crystal & symmetry & system & method & remark & volume [Å³/atom] & lab value \\
\hline
rhombohedral Fr₃Rb₂AgSbP & R3m, rhombohedral & - & DFT-r2SCAN & - & 41.8 & - \\
ScPt2Ga7 & I4/mmm & +2.4% biaxial strain in the (110) plane & DFT-r2SCAN & - & 17.7 & - \\
Cu3Au-type PdCu₃ & - & uniaxial [110] strain of +1.5% & EAM (force field) & - & 12.7 & unstrained PdCu3 (Pm-3m): volume = 12.56 Å³/atom (diffraction) \\
monoclinic In₆S₇ & P2₁/m, monoclinic & - & PET-OMat-S (machine-learned potential) & - & 24.1 & volume = 22.86 Å³/atom (diffraction) \\
tetragonal Ba₂FeTaO₆ & P4/mmm, tetragonal & ε_biax = +1.6% in the (001) plane & BLYP & not the ground state & 14.6 & - \\
Na2H16SO12 & P-1 & +0.75% biaxial strain in the (001) plane & r2SCAN+D3(BJ) & - & 8.4 & unstrained Na2H16SO12 (P-1): volume = 8.45 Å³/atom (293 K, diffraction) \\
trigonal SrInAlF₆ & P312, trigonal & - & DFT-r2SCAN & - & 17.5 & - \\
MgMoN2 & P3m1 & P3m1 order with 25% unlike pairs & DFT-PBEsol & - & 9.8 & MgMoN2 (P63/mmc): volume = 9.68 Å³/atom (298 K, diffraction) \\
tetragonal Cu₄NiAl₅ & P4/mmm, tetragonal & - & SOGGA11 & - & 13.7 & - \\
hexagonal BaSrO₂ & P-6m2, hexagonal & uniaxial [11-20] strain of -1% & PET-MAD-S 1.6 (machine-learned potential) & - & 18.6 & - \\
BeCu2SiSe4 & Fmm2 & - & DFT-r2SCAN & - & 19.7 & - \\
CaLaCu2Pb2 & P-3m1 & - & DFT-PBEsol & - & 23.6 & - \\
LiAg2TaSe4 & I-4 & -1.5% uniaxial strain along [100] & PET-OMat-S+D3(BJ) (machine-learned potential) & - & 25.2 & - \\
rhombohedral Sb₄S₃ & R-3m, rhombohedral & - & rev-vdW-DF2 & - & 26.1 & - \\
tetragonal Au₃Cd₄ & I4/mmm, tetragonal & - & DFT-HSE06 & - & 19.5 & - \\
tetragonal La₂Cr₂CSi₂ & I4/mmm, tetragonal & under 2 GPa & PET-OMat-S (machine-learned potential) & - & 18.1 & - \\